Calculated properties

We ran G0W0@r2SCAN (with r2SCAN's spin-orbit coupling added) on CsAlO₂ [C2/c, monoclinic] and found that its computed least direct gap by G0W0 with spin-orbit coupling is 6.93 eV and its computed excess of the least direct gap over the band gap by G0W0 with spin-orbit coupling is 0.03 eV. We ran r2SCAN on LiPtO(AsO₄) [P-1, triclinic] and found that its computed band gap is 0.65 eV. We ran r2SCAN+rVV10 on MgBeH₄ [I4₁/amd, tetragonal] and found that its magnetic moment is 0.00 μB/atom. We ran r2SCAN on LiCdZnInTe4 [I-4] and found that its formation energy is -0.67 eV/atom. We ran r2SCAN on orthorhombic perovskite LaYO₃ and found that its shear modulus is 65 GPa and its Young's modulus is 170 GPa. We ran r2SCAN+rVV10 on La₃Ag₃Bi₄ [I-43d, cubic] and found that its formation energy is -0.76 eV/atom. We ran r2SCAN on BaAgO₂ [P4/mmm, tetragonal] and found that its least plasma energy over polarisations is 0.40 eV, its ratio of the second-greatest to the greatest of the three principal plasma energies is 1, its share of sunlight that a flat surface absorbs is 55 %, its transmittance of daylight through a film 10 nm thick is 89 %, its plasmonic quality −ε1/ε2 at 633 nm is 0.00 and its reflectance at 633 nm is 43 %. We ran r2SCAN on a (0001)-oriented surface of Cs₈Ag₃ [P-3m1, trigonal] and found that its surface energy is 0.06 J/m2. We ran HSE06 on ZnAs2 [P21/c] and found that its computed band gap is 0.96 eV. Measurements on it find a band gap of 1.05 eV (a direct gap, at an unstated temperature, from exciton absorption spectra). We ran r2SCAN+rVV10 on Ba₃Ag₂ [R-3, rhombohedral] (remark: the magnetic order is undecided) and found that its magnetic moment is 0.06 μB/atom. When V₄S₇ [P2₁/m, monoclinic] is calculated with r2SCAN, the bulk modulus is 29 GPa. When a (133)-oriented surface of KVCl₆ [C2/c, monoclinic] is calculated with r2SCAN, the surface energy is 0.08 J/m2.